| crystal | space group | system | functional | remark | result | measured |
|---|---|---|---|---|---|---|
| Y<sub>2</sub>In<sub>2</sub>O<sub>5</sub> | I-4m2 | - | the learned potential PET-MAD, at its own relaxed structure and not DFT's | - | mean atomic volume of the MLFF-optimized structure 16.74 Å³ per atom; formation energy from a machine learning potential at its own optimized geometries -2.672 eV/atom; MLIP energy above competing phases (MLIP-relaxed structures) 178 meV atom⁻¹ | - |
| Mn<sub>3</sub>FePt<sub>2</sub> | Cmmm | - | DFT-r2SCAN | - | bulk modulus B 148 GPa | - |
| Sr3LaWN5 | C2/c | - | DFT-r2SCAN | - | magnetic moment per atom 0.00 μ_B/atom | - |
| CrTe | P4/nmm | - | r2SCAN+rVV10 | - | volume 26.0 Å³ per atom | CrTe (P63/mmc): volume 21.31 Å³/atom (diffraction) |
| La<sub>2</sub>Co<sub>2</sub>S<sub>5</sub> | Pbam | - | r2SCAN+rVV10 | - | theoretical density 4.90 g cm⁻³; cohesive energy of the solid 5.16 eV/atom | - |
| UReO<sub>6</sub> | R-3 | - | r2SCAN+rVV10 | - | theoretical density 7.72 g cm⁻³; E<sub>hull</sub> (compound itself excluded from the hull) 110 meV atom⁻¹; cohesive energy of the solid 6.29 eV/atom; N(E<sub>F</sub>) 0.37 per eV per atom | - |
| SiB<sub>10</sub>P<sub>10</sub> | I4<sub>1</sub>md | - | DFT-PBEsol | - | heat of formation -0.39 eV/atom | - |
| ZrTaV2Se6 | P63 | - | r2SCAN+rVV10 | - | theoretical density 6.76 g cm⁻³; E<sub>hull</sub> (compound itself excluded from the hull) 34 meV atom⁻¹; cohesive energy of the solid 5.21 eV/atom; N(E<sub>F</sub>) 0.15 per eV per atom | - |
| Mn<sub>3</sub>FeC | Pm-3m | - | DFT-r2SCAN | - | theoretical density 6.36 g cm⁻³; E<sub>hull</sub> (compound itself excluded from the hull) 125 meV atom⁻¹; cohesive energy of the solid 4.33 eV/atom; N(E<sub>F</sub>) 0.68 per eV per atom | - |
| Na8CeZr3O12 | C2 | gap: HSE06, wavelength: 589, thickness: 500 | DFT-r2SCAN | - | computed Kane energy at the minimum direct band gap 0.00 eV | - |
| Na<sub>21</sub>CaZr<sub>12</sub>O<sub>35</sub>(NO<sub>2</sub>) | Cm | - | DFT-HSE06 | - | volume 12.7 Å³ per atom | - |
| SrSnO | P4/nmm | - | DFT-r2SCAN | - | heat of formation -1.50 eV/atom | - |
| HfSn2O6 | P21/c | - | r2SCAN+rVV10 | - | volume 11.9 Å³ per atom | - |
| NbFe<sub>2</sub>Rh<sub>3</sub> | P4/mmm | - | DFT-r2SCAN | the magnetic order is undecided | magnetic moment per atom 1.01 μ_B/atom | - |
| Y<sub>2</sub>RuO<sub>7</sub> | P4/mbm | - | r2SCAN+rVV10 | - | largest site-resolved magnetic moment 0.86 μB; volume magnetization μ<sub>0M</sub> 0.00 T; magnitude of the spin polarisation of the Fermi-level density of states 83 %; energy change from FM to the most stable non-FM ordering 15 meV per magnetic atom | - |
| YPO4 | P-4m2 | - | DD-r2SCANH with spin-orbit coupling | - | DD-r2SCANH minimum direct gap minus fundamental gap 0.00 eV | - |
| CuZrSbO5 | Pc | - | r2SCAN+rVV10 | - | magnetic moment per atom 0.00 μ_B/atom | - |
| AlBN<sub>2</sub> | I-42d | - | DFT-HSE06 | - | computed E<sub>g</sub> (direct) 4.17 eV | - |
| (212) CoBr<sub>2</sub> surface | Pnma | - | r2SCAN+rVV10 | - | surface formation energy 0.35 J m⁻² | - |
| (11-20) Na<sub>2</sub>Hg<sub>3</sub>Ge<sub>2</sub> surface | R-3m | - | DFT-r2SCAN | - | valence band maximum below the vacuum level 4.05 eV | - |
| Cd4TeSe3 | R3m | - | r2SCAN+rVV10 | the crystal is unstable | ΔE for loss of solid elemental Se 1.42 eV per Se atom | - |
| (01-12) U<sub>5</sub>Co<sub>3</sub>Ni surface | P3m1 | - | DFT-r2SCAN | - | surface formation energy 1.74 J m⁻² | - |
| WO<sub>3</sub>(N<sub>2</sub>O<sub>4</sub>) | P-4 | - | r2SCAN+rVV10 | - | heat of formation -1.04 eV/atom | - |
| Mn<sub>3</sub>GaC | Pm-3m | - | DFT-r2SCAN | - | magnetic moment per atom 0.00 μ_B/atom | saturation moment per atom 0.6622 μB (powder, in a saturating field, 4.2 K, high-field magnetisation) |
| Tl4O(CO3) | P-1 | - | DFT-r2SCAN | - | magnetic moment per atom 0.00 μ_B/atom | - |
| Tl<sub>3</sub>SrBiTe<sub>4</sub> | Cm | - | r2SCAN+rVV10 | - | theoretical density 7.02 g cm⁻³; E<sub>hull</sub> (compound itself excluded from the hull) 101 meV atom⁻¹; cohesive energy of the solid 3.02 eV/atom | - |
| VMnC | Pmn21 | - | DFT-r2SCAN | - | heat of formation -0.27 eV/atom | - |
| InTi<sub>3</sub>N<sub>5</sub> | Cm | - | DFT-r2SCAN | - | computed E<sub>g</sub> (direct) 1.91 eV | - |
| (111) CoIr surface | I4<sub>1</sub>/amd | - | DFT-r2SCAN | - | surface formation energy 2.47 J m⁻² | - |
| Li2IrTeSe5 | P-1 | - | DFT-HSE06 | - | volume 22.3 Å³ per atom | - |
| Hf<sub>3</sub>Ti<sub>2</sub>Co<sub>2</sub>Pd<sub>13</sub> | C2/m | - | DFT-r2SCAN | - | heat of formation -0.67 eV/atom | - |
| ZrSbAs | C2/m | - | r2SCAN+rVV10 | - | volume 21.9 Å³ per atom | - |